Computed values

- tetragonal CaBGeN (space group P4/nmm): PET-OMAD-S (machine-learned potential) cell volume per atom 13.8 A^3/atom
- cubic silver indium selenide (AgIn5Se8) (space group F-43m): GGA-PBEsol cell volume per atom 26.0 A^3/atom; vs lab value: AgIn5Se8 (P-42m): volume = 27.86 Å³/atom (diffraction)
- cubic intermetallic LiRuCd2 (space group Fm-3m): RPBE (remark: doubtful) electronic DOS in a window of about ±0.2 eV centered on the Fermi energy 0.575 states/eV per atom
- tetragonal hafnium zirconium iridium boride (HfZrIr6B) (space group P4mm): SevenNet-0 (machine-learned potential) lowest optical-branch frequency at the BZ center (negative for an imaginary mode) 53.85 1/cm
- monoclinic W4S3Se5 (space group Pm), +3.6% shear strain between [010] and [001]: GFN1-xTB (tight binding) (remark: doubtful) electron effective mass m* 0.65 m_e
- tetragonal zirconium iron silicide (ZrFe4Si2) (space group P42/mnm): GGA-PBE E_f -0.51 eV/atom
- Hf4C3N (space group R-3m): r²SCAN+rVV10 (remark: doubtful: it includes the strain energy of another functional's geometry) E_f -1.47 eV/atom
- orthorhombic AlGaBP3 (space group C2221), on the lattice of GaAlBAs3: GGA-PBE mean nearest-neighbour distance 2.234 Å, first-shell ⟨d⟩ at the P site 2.125 Å
- monoclinic AlGaIn2As3P (space group Cm), +1.2% biaxial strain in the (001) plane: GGA-PBEsol hole conductivity effective mass (directional harmonic mean) 0.091 m_e, E_strain 2.446 meV atom⁻¹, mean biaxial stress (tension positive) 1.311 GPa
- Zn2SSe (space group P-4m2), +0.75% biaxial strain in the (001) plane: r²SCAN E_strain 0.513 meV atom⁻¹, mean biaxial stress (tension positive) 0.591 GPa
- orthorhombic hafnium tungsten titanium oxide (HfW2TiO8) (space group Pmmm), -2.4% biaxial strain in the (010) plane: GGA-PBE cell volume per atom 11.2 A^3/atom
- tetragonal tantalum niobium oxide (TaNbO5) (space group I4mm): MACE-MPA-0 (machine-learned potential) cell volume per atom 19.4 A^3/atom
- hexagonal tungsten molybdenum sulfide (WMoS4) (space group P-6m2), +3% biaxial strain in the (0001) plane: LDA+SOC hole conductivity effective mass (directional harmonic mean) 0.573 m_e
- tin platinum selenide (SnPtSe4), atomically thin sheet, +3% biaxial strain in its plane: r²SCAN ionisation energy 6.03 eV
- hexagonal tantalum niobium nitride (Ta2NbN3) (space group P63/mmc): GGA-PBE electronic DOS in a window of about ±0.4 eV centered on the Fermi energy 0.269 states/eV per atom
- monoclinic SiGe (space group Cm): GGA-PBE calculated minimum direct energy gap 0.832 eV
- monoclinic In4PAs3 (space group Pm): GFN1-xTB (tight binding) cell volume per atom 27.6 A^3/atom
- Pb3Ti2SnO9 (space group Pm), +0.75% biaxial strain in the (001) plane: r²SCAN length of lattice vector a 5.784 Å, b-axis length 4.003 Å, lattice parameter c 8.896 Å, crystal density 8.217 g/cm³, mean nearest-neighbour distance 2.033 Å, minimum first-shell coordination distance d_min of Ti 1.782 Å
- rhombohedral scandium calcium hafnium oxide (Sc2CaHfO6) (space group R-3), at 3 GPa: PET-OMAD-S+D3(BJ) (machine-learned potential) cell volume per atom 12.6 A^3/atom
- Sc5InN6 (space group C2/m), -0.5% biaxial strain in the (100) plane: GGA-PBEsol maximum distance from Sc to its first-shell neighbors 2.256 Å, out-of-plane strain normal to (100) 0.276 %
- lead bismuth selenide (PbBi2Se4), atomically thin sheet: r²SCAN ionisation energy 6.21 eV
- Mg3MnGe2O8 (space group P21/c): r²SCAN net magnetization 0.36 Bohr magnetons per atom
- spinel cadmium chromium sulfide, +2.25% biaxial strain in the (001) plane, other dimensions held: GGA-PBE (remark: doubtful) hole conductivity effective mass (directional harmonic mean) 1.818 m_e
- cubic intermetallic MgCuSn (space group F-43m): PW91 electronic DOS in a window of about ±0.2 eV centered on the Fermi energy 0.352 states/eV per atom, mean magnitude of the group velocity on the Fermi surface 9.725 10⁵ m/s
- rhombohedral Pb3P2O8: r²SCAN (remark: doubtful: it includes the strain energy of another functional's geometry) E_f -2.13 eV/atom; vs lab value: Pb3P2O8 (C2/c): formation enthalpy = -620.3 kcal/mol (single crystal, 298 K)
- cubic strontium selenide (space group Fm-3m), +3.6% shear strain between [001] and [110]: GGA-PBEsol hole conductivity effective mass (directional harmonic mean) 0.416 m_e
- Sn2Ge5Si (space group P3m1): HSEsol calculated bandgap energy 0.00 eV
- antifluorite magnesium plumbide: GGA-PBE cell volume per atom 27.5 A^3/atom; vs lab value: volume = 26.62 Å³/atom (diffraction)
- orthorhombic tantalum tungsten titanium selenide (TaW2TiSe8) (space group Pmm2): PET-OMat-S (machine-learned potential) (remark: doubtful: it includes the strain energy of another functional's geometry) E_f -0.68 eV/atom
- tetragonal Hg2ClI (space group I4mm), +1% uniaxial strain along [110]: LDA cell volume per atom 29.3 A^3/atom
- Zn4SnSiO8 (space group F-43m), +1.2% shear strain between [110] and [001]: GGA-PBEsol (remark: doubtful) hole conductivity effective mass (directional harmonic mean) 2.339 m_e
- rhombohedral cadmium mercury sulfide (CdHgS2) (space group R3m), on the lattice of MgHgS2: r²SCAN electron effective mass m* 0.07 m_e